Simulation summary

When La2GeI2 (space group Pmc2_1) is calculated with r2SCAN+rVV10, the ΔE_f is -1.32 eV per atom.
We ran r2SCAN+rVV10 on BaAgP (space group P-6m2) and found that its calculated electronic band gap is 0.32 eV.
We ran r2SCAN on HgIn2Se4 (mercury indium selenide) (space group I-4) and found that its volume is 29.4 Å³ per atom. Experimentally, HgIn2Se4 (I-4) has a volume of 28.00 Å³/atom (diffraction).
We ran the learned potential PET-MAD, at its own relaxed structure and not DFT's on Cs4SrLa2As4 (space group I222) and found that its MLIP-relaxed volume is 42.70 Å³ per atom, its formation energy ΔE_f with structures relaxed and evaluated by a machine-learned interatomic potential is -0.993 eV per atom and its energy relative to competing phases from a machine-learning potential at its own optimized geometries is 98 meV/atom.
We ran r2SCAN on Pd2RhTe2 (space group Cmcm) (without spin polarization) and found that its bulk modulus B_0 is 125 GPa.
When RbB5C (space group I4/mmm) is calculated with r2SCAN, the density ρ is 3.46 g/cm^3, the energy above the convex hull of competing phases is -10 meV/atom and the crystal binding energy relative to isolated atoms is 5.72 eV per atom.
We ran r2SCAN+U+rVV10 on Ca2FeO3Br (space group P4/nmm) and found that its ΔE_f is -2.55 eV per atom.
When RbMn2Cl2F5 (space group I4/mmm) is calculated with r2SCAN, the volume is 17.7 Å³ per atom.
When chalcopyrite InAlAs2 (space group I-42d) is calculated with r2SCAN+rVV10, the density ρ is 4.81 g/cm^3, the energy above the convex hull of competing phases is 0 meV/atom and the crystal binding energy relative to isolated atoms is 3.61 eV per atom.
When BeThF6 (space group I-4) is calculated with PBE0, the magnetic moment per atom is 0.00 μB per atom.
When Pt2SiS4 (space group P4/nmm) is calculated with r2SCAN+rVV10, the ΔE_f is -0.44 eV per atom.
We ran r2SCAN on Sr8NiSn (space group P-6m2) and found that its ΔE_f is -0.10 eV per atom.
We ran PBEsol on Co2ZrIn (space group Fm-3m) and found that its density ρ is 9.09 g/cm^3 and its density of states at the Fermi level is 0.38 per eV per atom.
When Mn2MoCl7 (space group C2) is calculated with r2SCAN+rVV10 (remark: the magnetic order is undecided), the maximum magnetic moment on an individual atom is 4.41 μ_B, the saturation magnetic polarisation J_s is 0.00 T and the energy by which FM order is favored over the best competing order is -33.1 meV per magnetic atom.
We ran r2SCAN+rVV10 on LiFeSiO4 (space group I-4) and found that its maximum magnetic moment on an individual atom is 3.74 μ_B, its saturation magnetic polarisation J_s is 0.00 T and its energy by which FM order is favored over the best competing order is -3 meV per magnetic atom.
We ran r2SCAN on EuPdSi (space group I4_1md) and found that its volume is 21.7 Å³ per atom.
When Ca2Ge2ICl5 (space group P3m1) is calculated with r2SCAN+rVV10, the ΔE_f is -1.83 eV per atom.
When SrCuAs (space group P6_3/mmc) (temperature: 300, doping: 20) is calculated with r2SCAN with spin-orbit coupling, the electron conductivity effective mass m*_c (n = 10²⁰ cm⁻³, T = 300 K) is 0.71 m0, the maximum n-type power factor at 300 K (τ = 10 fs) is 15.6 μW/(cm K²), the peak thermoelectric power factor (PF) for electrons along the most favorable axis at 300 K with a constant relaxation time of 10 fs is 20.0 μW/(cm K²), the conductivity effective mass at a hole concentration of 10²⁰ cm⁻³ and 300 K is 0.27 m0, the (S²σ)_max for hole doping (CRTA, τ = 10 fs, T = 300 K) is 4.7 μW/(cm K²) and the (S²σ)_max for hole doping along the highest-PF axis (CRTA, τ = 10 fs, T = 300 K) is 6.6 μW/(cm K²).
When Rb3Mn2Cl7 (space group I4/mmm) is calculated with r2SCAN+U, the maximum magnetic moment on an individual atom is 4.46 μ_B, the saturation magnetic polarisation J_s is 0.00 T and the energy by which FM order is favored over the best competing order is -32 meV per magnetic atom. Experimentally, Rb3Mn2Cl7 (I4/mmm) has an ordered moment of 4.2 μB (Sr3Ti2O7 type, for Mn, along c, grown from the melt, neutron diffraction).
When Be(OH)F (space group Ima2) is calculated with r2SCAN, the ΔE_f is -2.44 eV per atom.
When KLaF4 (potassium lanthanum fluoride) (space group P2_1/m) is calculated with r2SCANh, the calculated electronic band gap is 8.67 eV.
We ran PBE on TiNbMoAl (space group F-43m) and found that its volume is 16.5 Å³ per atom.
When Li3Ni5O8 (space group R-3m) is calculated with r2SCAN+U, the volume is 8.6 Å³ per atom.
When EuRu2P2 (space group I4/mmm) is calculated with PBE, the magnetic moment per atom is 1.37 μB per atom.